r2SCAN+rVV10 predicts that 2H-tantalum disulfide (P6₃/mmc) has a mean atomic volume of 19.4 Å^3/atom. As measured, TaS2 (P63/mmc) has a volume of 19.18 Å³/atom (diffraction).
DFT (LDA) predicts that tin nitride (Sn₃N₄) (I4̄3d) (at a pressure of 20 GPa) (remark: doubtful: it includes the strain energy of another functional's geometry) has a relative enthalpy ΔH vs. the P63/m polymorph of -312.0 meV/atom.
DFT-PBEsol predicts that NbSiC₂ (P3m1) has an a-axis length of 3.208 angstrom, a lattice parameter c of 10.90 angstrom, a ρ of 4.957 g cm⁻³ and a mean nearest-neighbour (NN) spacing of 1.960 angstrom.
MACE-MPA-0 (machine-learned potential) gives SbB3N4 (Imm2) (remark: doubtful: it includes the strain energy of another functional's geometry) a formation energy of -0.12 eV atom⁻¹.
DFT-PBEsol gives MnFeCo₂Ni₄ (C2/m) (-1.2% axial strain in the [001] direction) a calculated electronic band gap of 0.00 eV.
rev-vdW-DF2 predicts that PbSiC₂ (Pmm2) (at a pressure of 1.5 GPa) has a calculated electronic band gap of 0.00 eV.
DFT-PBE gives WMoO₆ (Pmma) (ε_biax = +1% in the (100) plane) a longest center-to-vertex distance in the O coordination polyhedron of 1.930 angstrom and an εzz (z normal to the (100) plane) of -0.119 %.
DFT-PBEsol gives Mo3Ru3Al5 (Cm) (+2.4% biaxial strain in the (001) plane, other dimensions held) an electronic DOS in a window of about ±0.4 eV centered on the Fermi energy of 0.761 states/eV per atom, an energy relative to the unstrained structure of 17.89 meV/atom and an average in-plane stress (tensile positive) of 7.774 GPa.